crystal & symmetry & system & method & remark & refractive index n & refractive index anisotropy (Δn) & observed \\
\hline
BaEr$_2$ZnO$_5$ & Pnma, No. 62 & r2SCAN-D4 optimized structure & DFT-r2SCAN & of the electrons alone, at long wavelengths & 2.05 & 0.0186 & - \\
tetragonal cadmium diphosphide & - & - & DFT-PBEsol & of the electrons alone, at long wavelengths & 3.20 & 0.105 & refractive index = 3.281 (single crystal, at 632.8 nm, along c, 293 K) \\
weissbergite (thallium antimony disulfide) & - & geometry optimized at the r²SCAN+rVV10 level & r2SCAN+rVV10 with independent particles and HSE06's gap & at long wavelengths & 3.06 & 0.488 & - \\
Li2GeO3 & Cmc21 & - & HSEsol & of the electrons alone, at long wavelengths & 1.67 & 0.0308 & refractive index = 1.7 (at 589 nm) \\
scheelite-type CaMoO4 & I41/a & - & PBE0 & of the electrons alone, at long wavelengths & 1.87 & 2.87e-05 & refractive index = 1.97 (powellite, at 589 nm, single listed index), size of the birefringence = 0.011 (powellite, at 589 nm) \\
BaNd$_2$ZnO$_5$ & I4/mcm, No. 140 & - & RPBE & of the electrons alone, at long wavelengths & 2.18 & 0.0171 & - \\
InI (indium monoiodide) & Cmcm, No. 63 & - & HSE06+D3 & of the electrons alone, at long wavelengths & 3.08 & 0.329 & - \\
ZrTe$_3$O$_8$ & Ia-3, No. 206 & - & r2SCANh & of the electrons alone, at long wavelengths & 2.03 & 0.000 & - \\
rocksalt strontium monoxide & - & - & DFT-HSE06 & of the electrons alone, at long wavelengths & 1.83 & 0.000 & refractive index = 1.87 (rock-salt, at 589 nm) \\
MgTe$_2$O$_5$ & Pbcn, No. 60 & - & r2SCAN0 & of the electrons alone, at long wavelengths & 1.93 & 0.101 & - \\
ZnAl2O4 spinel & Fd-3m & - & RPBE & of the electrons alone, at long wavelengths & 1.87 & 0.000 & refractive index = 1.8 (gahnite, at 589 nm, approximate value) \\
LiBa4Ta3O12 & P63mc & - & HSEsol & of the electrons alone, at long wavelengths & 2.05 & 0.0560 & - \\